ordered In₀.₅Al₀.₅N (No. 156) by DFT-PBE -> single-crystal elastic constant C33 297.0 GPa, single-crystal elastic constant C44 59.79 GPa, ν (Hill average) 0.293, empirically estimated Vickers hardness 10.87 GPa, longitudinal sound velocity vl (polycrystalline) 6.806 km s⁻¹, transverse acoustic velocity vT in polycrystalline form 3.680 km s⁻¹
ordered In₁.₅Al₀.₅PBi (No. 160) by DFT-PBEsol -> single-crystal elastic constant C33 86.53 GPa, single-crystal elastic constant C44 15.50 GPa, ν (Hill average) 0.340, longitudinal sound velocity vl (polycrystalline) 3.497 km s⁻¹, transverse acoustic velocity vT in polycrystalline form 1.722 km s⁻¹, θD from elastic constants 185.0 K
GaP (P63/mmc) by rVV10 -> single-crystal elastic constant C33 18.99 GPa, single-crystal elastic constant C44 2.36 GPa, ν (Hill average) 0.304 [expt.: GaP (F-43m): Poisson's ratio = 0.244 (isotropic average of measured elastic constants)]
LiPbAs (P42/mmc) by DFT-PBEsol -> single-crystal elastic constant C33 45.26 GPa, single-crystal elastic constant C44 4.59 GPa
gallium orthotantalate (GaTaO₄) (No. 141) by DFT-PBEsol -> single-crystal elastic constant C33 509.1 GPa, single-crystal elastic constant C44 77.97 GPa, ν (Hill average) 0.349, longitudinal sound velocity vl (polycrystalline) 6.749 km s⁻¹, transverse acoustic velocity vT in polycrystalline form 3.250 km s⁻¹, θD from elastic constants 488.9 K
Ti₃AlN₄ (No. 156) by DFT-PBEsol -> single-crystal elastic constant C33 258.0 GPa, single-crystal elastic constant C44 60.01 GPa, ν (Hill average) 0.369, longitudinal sound velocity vl (polycrystalline) 8.312 km s⁻¹, transverse acoustic velocity vT in polycrystalline form 3.791 km s⁻¹, θD from elastic constants 563.0 K
trigonal tellurium by DFT-PBE -> single-crystal elastic constant C33 63.55 GPa, single-crystal elastic constant C44 29.44 GPa, ν (Hill average) 0.213, longitudinal sound velocity vl (polycrystalline) 2.589 km s⁻¹, transverse acoustic velocity vT in polycrystalline form 1.564 km s⁻¹, θD from elastic constants 157.3 K [expt.: C33 = 71 GPa (single crystal), C44 = 31.8 GPa (single crystal), Poisson's ratio = 0.33 (hexagonal), longitudinal speed of sound = 2.61 km/s, transverse speed of sound = 1.41 km/s (polycrystal, 98% dense, ultrasonic pulse-echo), Debye temperature = 153 K (trigonal)]
ordered Hg₀.₅Zn₀.₅Te (No. 115) by PBEsol+U -> single-crystal elastic constant C33 60.79 GPa, single-crystal elastic constant C44 25.28 GPa, ν (Hill average) 0.325, longitudinal sound velocity vl (polycrystalline) 3.170 km s⁻¹, transverse acoustic velocity vT in polycrystalline form 1.613 km s⁻¹, θD from elastic constants 171.5 K
K₂Na₂OI₂ (No. 139) by DFT-PBEsol -> single-crystal elastic constant C33 43.50 GPa, single-crystal elastic constant C44 5.17 GPa, ν (Hill average) 0.303, longitudinal sound velocity vl (polycrystalline) 3.023 km s⁻¹, transverse acoustic velocity vT in polycrystalline form 1.606 km s⁻¹, θD from elastic constants 171.5 K
Li2Ni3Ga (R-3m) by DFT-PBEsol -> single-crystal elastic constant C33 197.7 GPa, single-crystal elastic constant C44 47.34 GPa, ν (Hill average) 0.283, longitudinal sound velocity vl (polycrystalline) 5.613 km s⁻¹, transverse acoustic velocity vT in polycrystalline form 3.086 km s⁻¹, θD from elastic constants 439.7 K
ordered Cd₀.₅Zn₀.₅Se (No. 156) by vdW-DF-cx -> single-crystal elastic constant C33 99.32 GPa, single-crystal elastic constant C44 15.00 GPa
TiSSe (No. 164) by PBE+D3(BJ) -> single-crystal elastic constant C33 60.43 GPa, single-crystal elastic constant C44 21.72 GPa, ν (Hill average) 0.201
rhombohedral BaTiO3 (R3m) by DFT-PBE -> single-crystal elastic constant C33 196.9 GPa, single-crystal elastic constant C44 31.60 GPa, ν (Hill average) 0.310, longitudinal sound velocity vl (polycrystalline) 5.113 km s⁻¹, transverse acoustic velocity vT in polycrystalline form 2.681 km s⁻¹, θD from elastic constants 374.6 K [expt.: BaTiO3 (P4mm): Poisson's ratio = 0.325 (298 K), longitudinal speed of sound = 5.5 km/s, transverse speed of sound = 3160 m/s (298 K, poled ceramic, constant D (piezoelectrically stiffened))]
ordered W₀.₅Mo₀.₅Se₂ (No. 187) by DFT (LDA) -> single-crystal elastic constant C33 54.87 GPa, single-crystal elastic constant C44 21.45 GPa, ν (Hill average) 0.195
ordered Ta₀.₅Nb₀.₅S₄ (No. 89) by DFT-PBE -> single-crystal elastic constant C33 175.3 GPa, single-crystal elastic constant C44 40.97 GPa
BaPbHf₂O₆ (No. 123) by DFT-PBEsol -> single-crystal elastic constant C33 353.2 GPa, single-crystal elastic constant C44 80.42 GPa, ν (Hill average) 0.265, longitudinal sound velocity vl (polycrystalline) 5.733 km s⁻¹, transverse acoustic velocity vT in polycrystalline form 3.240 km s⁻¹, θD from elastic constants 444.1 K
disodium selenide (Na₂Se) (No. 194), keeping the Na₂S lattice by DFT-r2SCAN -> single-crystal elastic constant C33 50.02 GPa, single-crystal elastic constant C44 23.49 GPa
ordered ZnS₀.₅Se₀.₅ (No. 115) by RPBE -> single-crystal elastic constant C33 74.96 GPa, single-crystal elastic constant C44 32.97 GPa, ν (Hill average) 0.319, longitudinal sound velocity vl (polycrystalline) 4.516 km s⁻¹, transverse acoustic velocity vT in polycrystalline form 2.330 km s⁻¹, θD from elastic constants 275.1 K
CdI2-type hafnium(IV) selenide by PBE+D3(BJ) -> single-crystal elastic constant C33 47.57 GPa, single-crystal elastic constant C44 14.62 GPa, ν (Hill average) 0.204
BaPbNb₂O₆ (No. 123) by DFT-PBE -> single-crystal elastic constant C33 299.3 GPa, single-crystal elastic constant C44 49.43 GPa
Cd2ZnTe3 (P3m1) by DFT-PBEsol -> single-crystal elastic constant C33 76.97 GPa, single-crystal elastic constant C44 14.29 GPa, ν (Hill average) 0.333, longitudinal sound velocity vl (polycrystalline) 3.356 km s⁻¹, transverse acoustic velocity vT in polycrystalline form 1.677 km s⁻¹, θD from elastic constants 176.3 K
CuAu-ordered Ga₀.₅Al₀.₅N by DFT-PBE -> single-crystal elastic constant C33 263.4 GPa, single-crystal elastic constant C44 158.9 GPa
SbNbS₄ (No. 187) by DFT (LDA) -> single-crystal elastic constant C33 69.92 GPa, single-crystal elastic constant C44 1.74 GPa
ordered Ge₁.₅Si₁.₅N₄ (No. 146) by DFT (LDA) -> single-crystal elastic constant C33 492.4 GPa, single-crystal elastic constant C44 115.0 GPa, ν (Hill average) 0.264, empirically estimated Vickers hardness 19.95 GPa, longitudinal sound velocity vl (polycrystalline) 9.213 km s⁻¹, transverse acoustic velocity vT in polycrystalline form 5.220 km s⁻¹